SiSe (space group Cmc2₁, no. 36) / r²SCAN+rVV10 / bulk elastic modulus: 30 GPa
Pd₂TlPb₃ (space group Fmm2, no. 42) / r2SCAN meta-GGA / bulk elastic modulus: 71 GPa
MgHf₂N₃ (space group P3̄m1, no. 164) / r2SCAN meta-GGA / bulk elastic modulus: 220 GPa
Pt5Ga3 (space group Cmmm) / r2SCAN meta-GGA / bulk elastic modulus: 212 GPa
CrIr₃ (space group Pm3̄m, no. 221) / r2SCAN meta-GGA / bulk elastic modulus: 315 GPa
RbZn₂VMoO₈ (space group P2₁/c, no. 14) / r2SCAN meta-GGA / bulk elastic modulus: 22 GPa
CsCl-type RhBe / r2SCAN meta-GGA / bulk elastic modulus: 225 GPa
ZnSnN₂ (space group P31m, no. 157) / r²SCAN+rVV10 / bulk elastic modulus: 153 GPa
LiAlCr₂V₂O₈ (space group Cmc2₁, no. 36) / r²SCAN+U / bulk elastic modulus: 201 GPa
Ta3GaSi5 (space group C2) / r2SCAN meta-GGA / bulk elastic modulus: 189 GPa
InW₂O₆ (space group Ima2, no. 46) / r2SCAN meta-GGA / bulk elastic modulus: 105 GPa
NaLiSc₂Te₄ (space group P3̄m1, no. 164) / r²SCAN+rVV10 / bulk elastic modulus: 38 GPa
Pd₇Te₂ (space group R3̄, no. 148) / DFT-LDA / bulk elastic modulus: 170 GPa
CrAs₂ (space group C2/m, no. 12), spin-paired calculation / r2SCAN meta-GGA / bulk elastic modulus: 138 GPa
LaY3O6 (space group R3) / r2SCAN meta-GGA / bulk elastic modulus: 136 GPa
Li₂PbW₃O₁₂ (space group P2/c, no. 13) / r²SCAN+U / bulk elastic modulus: 103 GPa
2H-VSe₂ / r²SCAN+rVV10 / bulk elastic modulus: 42 GPa [expt.: VSe2 (1T trigonal, P-3m1): bulk modulus 46.5 GPa (300 K, high-pressure powder x-ray diffraction)]
LiMoPd₃ (space group I4mm, no. 107) / r2SCAN meta-GGA / bulk elastic modulus: 117 GPa
α-MoO₃ (space group Pnma, no. 62) / r²SCAN+rVV10 / bulk elastic modulus: 61 GPa
BaTiNb₂Ge₂Sb₂ (space group Fmmm, no. 69) / r²SCAN+rVV10 / bulk elastic modulus: 68 GPa
Mn₂Fe₂BSb₂ (space group I4/m, no. 87) / r2SCAN meta-GGA / bulk elastic modulus: 86 GPa
La₃SbSe₃ (space group R3c, no. 161) / r2SCAN meta-GGA / bulk elastic modulus: 60 GPa
Cs₈Cr₃TeO₁₆ (space group Pm, no. 6) / r²SCAN+U / bulk elastic modulus: 24 GPa
MnFeOs₃ (space group Cmcm, no. 63) / r2SCAN meta-GGA / bulk elastic modulus: 277 GPa